Computed values

Task: estimate the PBEsol+D3(BJ) result for GaSe (space group I4/mmm).
Answer: volume per atom 19 Å³ per atom
As measured, GaSe (P63/mmc) has a volume of 24.24 Å³/atom (diffraction).

Q: What does r²SCAN give for Au3Cr5 (space group P4/mmm) (remark: doubtful: it relaxed to a cell whose proportions differ from the given one's by over 8%)?
A: The volume per atom is 16 Å³ per atom.

Q: What does PET-OMAD-S+D3(BJ) (machine-learned potential) give for Be2S5Zn3 (space group R3m) (uniaxially strained by +1.2% along [0001])?
A: The volume per atom is 17 Å³ per atom.

Task: estimate the r²SCAN result for AgCdCuSe2SiTe2 (space group Ama2).
Answer: volume per atom 27 Å³ per atom

Task: estimate the r²SCAN result for Be2CdHgMg4Se8 (space group Pm).
Answer: volume per atom 25 Å³ per atom

Task: estimate the GGA-PBEsol result for Pd2Sn3U (space group P6/mmm) (remark: not the ground state).
Answer: volume per atom 22 Å³ per atom

Q: What does r²SCAN+D3(BJ) give for C8H8O2Te2 (space group P-1) (-0.5% equibiaxial strain in (001))?
A: The volume per atom is 11 Å³ per atom.

Task: estimate the GGA-PBEsol result for Cd2MnReO6 (space group Fm-3m) (remark: doubtful).
Answer: volume per atom 11 Å³ per atom

Q: What does GGA-PBEsol give for Ba2InAsP (space group P21/m) (at 0.5 GPa)?
A: The volume per atom is 31 Å³ per atom.

Task: estimate the OFR2 result for Ta4NbV3Fe4 (space group P2/m).
Answer: volume per atom 14 Å³ per atom

Task: estimate the GGA-PBEsol result for Co7Fe (space group Cmmm).
Answer: volume per atom 10 Å³ per atom

Q: What does HSE give for Al8W (space group I4/mmm)?
A: The volume per atom is 16 Å³ per atom.